{"formula": "ZrNb", "sg": "P21/m", "xc": "PBEsol", "density of states within about 0.2 eV of the Fermi level [states/eV per atom]": 1.459, "mean Fermi velocity [10⁵ m/s]": 3.174}
{"formula": "monoclinic barium bismuth oxide (Ba2Bi2O5)", "sg": "P21/c", "case": "+1.2% isotropic strain within the (001) plane", "xc": "r2SCAN", "longest distance from Bi to its first shell of neighbours [Å]": 2.434, "strain normal to the (001) plane [%]": -1.097}
{"formula": "ZnSnO2", "sg": "P21/m", "xc": "r2SCAN", "calculated smallest direct gap [eV]": 1.667}
{"formula": "monoclinic Ta-Nb-W compound TaNbW2", "sg": "Pm", "xc": "PBEsol", "density of states within about 0.4 eV of the Fermi level [states/eV per atom]": 0.673, "energy relative to the P2/m order [meV/atom]": -3.673}
{"formula": "CsRbSnF6", "sg": "P-3m1", "case": "P-3m1 order with 100% unlike pairs", "xc": "PBEsol", "remark": "doubtful", "hole mass (harmonic mean over directions) [m_e]": 7.888}
{"formula": "monoclinic C1 O2", "sg": "C2/c", "xc": "HSE06", "calculated band gap [eV]": 9.2}
{"formula": "trigonal Ge3 Si5", "sg": "P3m1", "case": "sheared by +1.12% between the [1-100] and [0001] axes", "xc": "GFN1-xTB (tight binding)", "energy relative to the unstrained cell [meV/atom]": 0.272, "shear stress [GPa]": 0.341}
{"formula": "tetragonal rubidium strontium indium phosphide (RbSrInP2)", "sg": "P-4m2", "case": "using the RbCaInP2 cell parameters", "xc": "PBEsol", "calculated smallest direct gap [eV]": 0.867}
{"formula": "tetragonal lead titanium zirconium oxide (PbTi2ZrO6)", "sg": "P4/mmm", "xc": "PBE+rVV10L", "density of states within about 0.2 eV of the Fermi level [states/eV per atom]": 0.494, "spin polarisation near the Fermi level [%]": 37.48, "largest spin moment on one atom [μB]": 0.678}
{"formula": "tetragonal sodium copper rhenium oxide (NaCuRe2O8)", "sg": "I-4", "xc": "r2SCAN", "remark": "doubtful", "hole mass (harmonic mean over directions) [m_e]": 5.888}
{"formula": "orthorhombic As3 In4 P1", "sg": "Cmm2", "case": "+2.4% isotropic strain within the (100) plane", "xc": "PBE", "lowest optical phonon at the zone centre (negative if imaginary) [cm⁻¹]": 50.34}
{"formula": "tetragonal tungsten rhenium oxide (WReO6)", "sg": "P4/mmm", "case": "external pressure of 3 GPa", "xc": "PBE", "volume [Å³ per atom]": 14}
{"formula": "rhombohedral silver copper oxide (AgCu3O2)", "sg": "R-3m", "xc": "PBEsol", "hole mass (harmonic mean over directions) [m_e]": 0.482, "shear modulus (Hill average) [GPa]": 10.63, "Young's modulus (Hill average) [GPa]": 30.68, "elastic constant C11 [GPa]": 108.3, "elastic constant C12 [GPa]": 69.34}
{"formula": "hexagonal manganese germanide (Mn3Ge)", "sg": "P63/mmc", "xc": "PBE", "lattice constant a [Å]": 5.169, "lattice constant c [Å]": 4.179, "density [g/cm³]": 8.157, "mean distance to the nearest neighbour [Å]": 2.520, "shortest distance from Mn to another atom [Å]": 2.498, "measured": "a = 5.36, c = 4.32 Å (hexagonal DO19)"}
{"formula": "trigonal Ru-Ir-Co compound Ru3Ir2Co", "sg": "P-3m1", "case": "[0001] axis strained by +1.5%, remaining dimensions unchanged", "xc": "PBEsol", "magnetic moment [μB per atom]": 0.2}
{"formula": "MgZnO2", "sg": "P3m1", "case": "-3.6% biaxial strain in the (0001) plane, other dimensions held", "xc": "rigid-ion Morse (force field)", "energy relative to the unstrained cell [meV/atom]": 32.83, "mean in-plane stress, positive in tension [GPa]": -13.31}
{"formula": "B2 TiRu", "xc": "PBE", "volume [Å³ per atom]": 15, "measured": "volume 14.42 Å³/atom (diffraction)"}
{"formula": "orthorhombic tungsten cobalt boride (W2CoB2)", "sg": "Immm", "case": "[100] axis strained by +1%, remaining dimensions unchanged", "xc": "PBEsol", "mean distance to the nearest neighbour [Å]": 2.101, "shortest distance from B to its first shell of neighbours [Å]": 1.882, "longest distance from B to its first shell of neighbours [Å]": 2.075}
{"formula": "monoclinic potassium lithium gallium oxide (K2Li3GaO4)", "sg": "P21/c", "case": "-1.6% isotropic strain within the (001) plane", "xc": "PET-OMat-S+D3(BJ) (machine-learned potential)", "volume [Å³ per atom]": 12}
{"formula": "orthorhombic cobalt platinum fluoride (CoPtF4)", "sg": "Cmmm", "case": "using the CoNiF4 cell parameters", "xc": "PBE", "mean distance to the nearest neighbour [Å]": 1.956, "mean distance from the Pt site to its 6 nearest neighbours [Å]": 2.141}
{"formula": "rutile WO2", "case": "-3% isotropic strain within the (110) plane", "xc": "r2SCAN+SOC", "calculated band gap [eV]": 0.0}
{"formula": "tetragonal Gd-Co-Ga-Al compound Gd2CoGa4Al4", "sg": "P4/mmm", "xc": "PBE", "lattice constant a [Å]": 4.255, "lattice constant c [Å]": 11.15, "density [g/cm³]": 6.251, "mean distance to the nearest neighbour [Å]": 2.755, "shortest distance from Co to its first shell of neighbours [Å]": 2.491, "longest distance from Co to its first shell of neighbours [Å]": 2.491}
{"formula": "trigonal C1 Si7", "sg": "P3m1", "case": "+1.6% [11-20] uniaxial strain", "xc": "r2SCAN", "remark": "doubtful: it includes the strain energy of another functional's geometry", "energy relative to the unstrained cell [meV/atom]": 3.397}
{"formula": "MnFeP2Te6", "case": "sheet", "xc": "r2SCAN", "electron affinity [eV]": 4.5}
{"formula": "TiO2", "sg": "P3221", "xc": "PBEsol", "static dielectric constant": 8, "measured": "TiO2 (rutile, P42/mnm): static permittivity 100 (ceramic)"}
{"formula": "orthorhombic Nb-W compound Nb2W3", "sg": "Fmmm", "case": "-3% isotropic strain within the (001) plane", "xc": "PBEsol", "longest distance from W to its first shell of neighbours [Å]": 3.215, "strain normal to the (001) plane [%]": 3.034}
{"formula": "monoclinic tin platinum sulfide (SnPtS4)", "sg": "P2/m", "case": "external pressure of 1 GPa", "xc": "vdW-DF-cx", "volume [Å³ per atom]": 20}
{"formula": "monoclinic strontium ruthenium tin oxide (Sr2RuSnO6)", "sg": "C2/m", "case": "-1% isotropic strain within the (100) plane", "xc": "PBE", "density of states within about 0.2 eV of the Fermi level [states/eV per atom]": 0.487, "spin polarisation near the Fermi level [%]": -99.83, "largest spin moment on one atom [μB]": 1.395, "energy relative to the unstrained cell [meV/atom]": 2.597, "mean in-plane stress, positive in tension [GPa]": -3.048}
{"formula": "cubic antiperovskite Na3OCl", "case": "+1% isotropic strain within the (111) plane", "xc": "PBEsol+D3(BJ)", "volume [Å³ per atom]": 17, "measured": "unstrained Na3OCl (Pm-3m): volume 18.18 Å³/atom (diffraction)"}
{"formula": "NiAs-type CrSe", "sg": "P63/mmc", "xc": "LAK", "remark": "not the ground state", "magnetic moment [μB per atom]": 2.0}
{"formula": "tetragonal As2 In3 Sb1", "sg": "I-4m2", "xc": "SevenNet-0 (machine-learned potential)", "formation energy [eV per atom]": -0.2}
{"formula": "tetragonal hafnium zirconium oxide (HfZr3O8)", "sg": "P-4m2", "xc": "PBEsol", "formation energy [eV per atom]": -3.6}